Computed values

BLYP predicts that rock-salt vanadium monoxide has a cell volume per atom of 10.0 Å^3/atom. In the lab, VO (Fm-3m) shows a volume of 8.57 Å³/atom (diffraction). PBE+D3 gives rhombohedral BiI3 (space group R-3) a cell parameter a of 7.525 angstrom and a unit-cell edge length c of 20.632 angstrom. Experimentally, it has a = 7.526, c = 20.731 Å (rhombohedral layered, 300 K, hexagonal setting, synchrotron powder XRD).